First-principles data

* ZnMgSe2 [No. 26]: r²SCAN compression modulus 56 GPa
* Ta3KSi6N12 [No. 189]: r²SCAN compression modulus 110 GPa
* Cs2BaSrBr6 [P21/c]: an estimate of Ce³⁺'s light (PBEsol ΔSCF and a learned potential's force constants) Ce(III) luminescence Stokes shift (est.) 0.17 eV, estimated FWHM of each of the two Ce³⁺ emission bands at room temperature 158 meV
* Ti5Zr4N10 [No. 12], treated as non-magnetic: r²SCAN calculated energy gap 0.00 eV
* WCr2Al2O12 [No. 2]: r²SCAN compression modulus 32 GPa
* FeAlO3 [C2/m]: r2SCAN+U maximum magnetic moment on an individual atom 3.73 Bohr magnetons, saturation magnetic polarisation J_s 0.00 T, energy by which FM order is favored over the best competing order -162 meV per magnetic atom [measured: FeAlO3 (orthorhombic, Pna21): saturation moment per atom = 0.08 μB (powder, approximate, spontaneous magnetization per Fe)]
* K8HC13O(OH)7 [No. 2]: HSE06 calculated E_g (direct) 0.66 eV
* CoGeTeO6 [P42nm]: r²SCAN enthalpy of formation -1.35 eV atom⁻¹
* Mg4HfRu6As6 [Im-3m]: r²SCAN net magnetic moment μ 0.00 μ_B/atom
* Th2O2S [No. 164], (10-12) facet: r²SCAN γ_surf 1.16 J/m2
* ZrHfBa2N4 [No. 82]: r²SCAN enthalpy of formation -1.48 eV atom⁻¹
* Ga8Co9Sb2 [No. 123]: r²SCAN D_calc 8.61 g/cc, decomposition energy (negative if stable) 66 meV per atom, cohesive energy per atom 3.82 eV atom⁻¹, N(E_F) 0.32 per eV per atom